We ran rev-vdW-DF2 on B2 CoFe (Pm-3m) (+1.2% biaxial strain in the (110) plane) and found that its density of states within about 0.2 eV of the Fermi level is 0.867 states/eV per atom, its mean Fermi velocity is 3.453 10⁵ m/s, its spin polarisation near the Fermi level is -62.99 %, its largest spin moment on one atom is 2.731 μB, its energy relative to the unstrained cell is 3.731 meV/atom and its mean in-plane stress, positive in tension is 4.417 GPa. Experiment gives unstrained CoFe (Pm-3m) an ordered moment of 2.8 μB (for Fe, ordered alloy, approximate, neutron diffraction and magnetization).

We ran DFT-PBEsol on K2AuF (R-3m) and found that its lowest optical phonon at the zone centre (negative if imaginary) is 69.57 cm⁻¹.

When Pt5Cu (P4/mmm) is calculated with MS-PBEl, the energy of formation is 0.0 eV/atom.

When InGa2Al3P6 (P-4m2) (P = 1 GPa) is calculated with hybrid DFT (HSE06), the theoretical smallest direct gap is 2.316 eV.

When PtNi2Ga (P4/mmm) is calculated with hybrid DFT (HSE06) (remark: without LO-TO splitting), the top optical phonon is 238 cm-1.

We ran DFT (r2SCAN) on BaAgI3 (C2/m) and found that its mean electronic relative permittivity is 4.040 and its long-wavelength refractive index (mean over directions) is 2.010.

We ran DFT-PBEsol on Li2Mg2SbP (P4mm) and found that its lowest optical phonon at the zone centre (negative if imaginary) is -101.6 cm⁻¹.

We ran r2SCAN+D3(BJ) on InGa5P3Sb3 (P3m1) (-3% biaxial strain in (11-20), no Poisson relaxation) and found that its energy relative to the unstrained cell is 24.12 meV/atom and its mean in-plane stress, positive in tension is -5.314 GPa.

We ran DFT (r2SCAN) on Y5SbBi4 (Immm) and found that its volume is 31 Å³/atom.

When monoclinic tungsten trioxide (P2_1/c) (uniaxial strain ε = +2% along [010]) is calculated with PET-MAD-S 1.6 (machine-learned potential) (remark: without LO-TO splitting), the top optical phonon is 1031 cm-1.

When MgZn5S5Se (P3m1) is calculated with DFT (r2SCAN), the density is 3.969 g/cm³, the mean distance to the nearest neighbour is 2.350 Å, the lattice constant a is 3.873 Å, the lattice constant c is 19.02 Å and the mean distance from the Mg site to its 4 nearest neighbours is 2.414 Å.

We ran WC on KLaSe2 (P6_3/mmc) and found that its theoretical smallest direct gap is 2.496 eV.

We ran DFT (r2SCAN) on barium hexafluorosilicate (Fm-3m) (+3% isotropic strain within the (001) plane) and found that its volume is 21 Å³/atom. Experiment gives unstrained BaSiF6 (R-3m) a volume of 13.08 Å³/atom (diffraction).

When Sc6AlN7 (Immm) is calculated with DFT-PBEsol, the lowest optical phonon at the zone centre (negative if imaginary) is 84.87 cm⁻¹.

When HfSnGe2O8 (P2/m) is calculated with DFT-PBEsol, the energy of formation is -2.1 eV/atom.

When SrLaAg2As2 (P-3m1) is calculated with optPBE-vdW, the energy of formation is -0.8 eV/atom.